When magnesium cadmium zinc telluride (MgCdZnTe₃) [Cm] is calculated with r2SCAN+D3(BJ), the formation enthalpy is -0.69 eV per atom.
When In₇As₂Sb₅ [R3m] is calculated with DFT-LDA (remark: doubtful: it includes the strain energy of another functional's geometry), the formation enthalpy is -0.11 eV per atom.
When SrPdH6 [R-3m] is calculated with PET-MAD-S 1.6 (machine-learned potential), the formation enthalpy is -0.26 eV per atom.
When barium sulfide (BaS₂) [Immm] is calculated with DFT-LDA, the formation enthalpy is -1.54 eV per atom.
When lead tin fluoride (Pb₂SnF₈) [C2/m] is calculated with MS-B86bl, the formation enthalpy is -2.26 eV per atom.
We ran r2SCAN+D3(BJ) on RbAlSbH [R3m] (remark: doubtful: it includes the strain energy of another functional's geometry) and found that its formation enthalpy is -0.45 eV per atom.
We ran HSE06 hybrid DFT on CsKO2Cl [Cm] and found that its formation enthalpy is -1.12 eV per atom.
When Li2H4O2BrI [Pmm2] is calculated with DFT-LDA (remark: doubtful: it includes the strain energy of another functional's geometry), the formation enthalpy is -1.45 eV per atom.
We ran MACE-MPA-0 (machine-learned potential) on NaO₄Cl [I4̄2m] and found that its formation enthalpy is -0.75 eV per atom. Measurements on NaO4Cl (Cmcm) find a formation enthalpy of -383.3 kJ/mol, or -0.6621 eV/atom (298.15 K, evaluated thermochemical table).
When rubidium lithium bromide (RbLiBr₂) [R3̄m] is calculated with r2SCAN+SOC, the formation enthalpy is -1.88 eV per atom.
We ran r2SCAN meta-GGA on potassium gallium oxide (KGaO₂) [I4̄2d] and found that its formation enthalpy is -2.06 eV per atom.
We ran HSE06 hybrid DFT on Cs₂ZnGeTe₄ [I4̄2m] and found that its formation enthalpy is -0.71 eV per atom.
We ran optB88-vdW on Cu2InO4 [I41/a] (remark: doubtful: it includes the strain energy of another functional's geometry) and found that its formation enthalpy is -1.11 eV per atom.
We ran PET-OMat-S (machine-learned potential) on indium gallium vanadium antimonide (InGa₃VSb₅) [R3m] and found that its formation enthalpy is 0.03 eV per atom.
We ran AM05 on intermetallic LiZrIrSn [F4̄3m] and found that its formation enthalpy is -0.78 eV per atom.
When W2Al2S5O3 [P1] is calculated with DFT (PBEsol), the formation enthalpy is -1.22 eV per atom.
We ran DFT-LDA on strontium scandium oxide (Sr₃Sc₂O₆) [I4/mmm] (remark: doubtful: it includes the strain energy of another functional's geometry) and found that its formation enthalpy is -3.49 eV per atom.
When NbWSe₂Te₂ [P3m1] is calculated with HSE06 hybrid DFT (remark: doubtful: it includes the strain energy of another functional's geometry), the formation enthalpy is -0.53 eV per atom.
We ran r2SCAN meta-GGA on Cu₂SnGeP₄ [I4̄] and found that its formation enthalpy is -0.07 eV per atom.
When SnHf2SiO8 [Immm] is calculated with DFT (PBEsol), the formation enthalpy is -2.87 eV per atom.
We ran r2SCAN meta-GGA on CoNi₃Te₄O₄ [I4mm] (remark: doubtful) and found that its formation enthalpy is -0.45 eV per atom.
When HfMo5Ge2 [P-4m2] is calculated with r2SCAN+SOC, the formation enthalpy is -0.21 eV per atom.
We ran RPA@r2SCAN on intermetallic GaPd₂Cu [Fm3̄m] and found that its formation enthalpy is -0.53 eV per atom.
We ran DFT-LDA on Cd₄SSe₃ [P4̄m2] (remark: doubtful: it includes the strain energy of another functional's geometry) and found that its formation enthalpy is -0.57 eV per atom.